DFT results

rSCAN predicts that rhombohedral RbGeI3 (space group R3m, #160) (+3% (10-10) biaxial strain, out-of-plane dimension fixed) (remark: doubtful: the k-mesh, or the interpolation on it, may be too coarse) has an average electron effective mass of 0.35 m_e.
GGA-PBEsol predicts that Cd5S4Te (space group R3m, #160) (+0.75% strain applied along the [0001] axis) has an E_strained − E_unstrained of 0.234 meV atom⁻¹ and a stress along the uniaxial loading direction (positive for tension) of 0.488 GPa.
DFT-LDA gives NbN (space group Fm-3m, #225) a D(E) averaged from about 0.2 eV below to about 0.2 eV above EF of 0.477 states/eV per atom and an average electron speed at the Fermi level of 8.585 10⁵ m/s.
HSE06@PBE predicts that MoSeTe (space group P-6m2, #187) has a computed energy band gap of 1.07 eV.
EAM (force field) gives Fe7Ni (space group C2/m, #12) ((001)-plane biaxial strain: -1%) an E_strained − E_unstrained of 3.079 meV atom⁻¹ and an average in-plane stress (tensile positive) of -4.328 GPa.
GGA-PBEsol predicts that In5BSbPAs4 (space group Pm, #6) has a cell volume per atom of 26.4 Å^3/atom.
DFT-LDA predicts that NaLiY2Se4 (space group Cm, #8) has an average electron effective mass of 0.44 m_e.
PBE+D3 gives Ge3Si3N8 (space group R3, #146) (remark: doubtful) a mh* (harmonic average over directions) of 1.472 m_e.
RPBE predicts that a free-standing 2D crystal of MnBi2Te4 (strained +3% along both in-plane axes) has a valence band maximum below the vacuum level of 4.92 eV.
PET-OMAD-S (machine-learned potential) predicts that Pt4Zn3Ga3 (space group P2/m) has a VRH shear modulus G of 42.70 GPa and a Hill Young's modulus EH of 116.5 GPa.
PET-OMat-S+D3(BJ) (machine-learned potential) gives cubic SrSnO3 (+1% strain applied along the [111] axis) an E_strained − E_unstrained of 0.853 meV atom⁻¹ and a stress along the uniaxial loading direction (positive for tension) of 2.017 GPa.
GGA-PBEsol gives B3PSb2 (space group P3m1, #156) a computed direct gap Eg,dir of 0.941 eV.
GGA-PBEsol predicts that Zr2HfCN2 (space group I4/mmm, #139) has a formation energy per atom of -1.69 eV per atom.
GGA-PBEsol predicts that Mg2ZrSnO6 (space group Fm-3m, #225) has a ρ of 4.501 g/cm^3, an average distance from each atom to its closest neighbor of 2.173 Å, a lattice constant a of 8.058 Å and a ⟨d⟩ from the Mg site to its 12 NNs of 2.849 Å.
BLYP predicts that CuIn2SnO6 (space group P-6m2) (+1% biaxial strain in the (0001) plane) has a D(E) averaged from about 0.2 eV below to about 0.2 eV above EF of 0.505 states/eV per atom and a highest spin moment of any atom of 0.000 μB.
GGA-PBEsol predicts that ScNaF4 (space group R-3m, #166) (+0.8% strain applied along the [0001] axis) has a cell volume per atom of 12.2 Å^3/atom. In experiments on unstrained ScNaF4 (P31), the volume is 12.50 Å³/atom (293 K, diffraction).
DFT-LDA predicts that rock-salt AgF (space group Fm-3m) has an average electron speed at the Fermi level of 2.155 10⁵ m/s.
PET-MAD-S 1.6 (machine-learned potential) predicts that Ta3VSe10 (space group Cm, #8) has a cell volume per atom of 29.5 Å^3/atom.
HSE06@PBE gives Cs2PbF6 (space group Fm-3m, #225) (at 0.5 GPa) a computed energy band gap of 5.78 eV.
GGA-PBE predicts that half-Heusler MgAuSn (space group F-43m) (at 6 GPa) has a cell volume per atom of 21.4 Å^3/atom. In experiments on MgAuSn (F-43m) at ambient pressure, the volume is 21.95 Å³/atom (diffraction).
DFT-LDA predicts that CePtIn (space group P-62m, #189) ((0001)-plane biaxial strain: +1%) has a cell volume per atom of 21.4 Å^3/atom.
r²SCAN predicts that HfTaN (space group Pm, #6) (ordering with Pm symmetry, 50% of pairs unlike) has a lattice constant a of 5.558 Å, a lattice parameter b of 3.075 Å, a unit-cell parameter c of 9.929 Å, a ρ of 14.62 g/cm^3, an average distance from each atom to its closest neighbor of 2.182 Å and a conventional unit-cell parameter β of 90.23 deg.
GGA-PBEsol gives LiAg2H6 (space group P321, #150) ((10-10)-plane biaxial strain: -3%) a D(E) averaged from about 0.2 eV below to about 0.2 eV above EF of 0.112 states/eV per atom, an E_strained − E_unstrained of 4.790 meV atom⁻¹ and an average in-plane stress (tensile positive) of -2.714 GPa.
rev-vdW-DF2 gives PbS (space group Cmcm, #63) (remark: doubtful) an average electron effective mass of 0.17 m_e. When PbS (halite, Fm-3m) is measured, the electron mass is 0.16 m_e.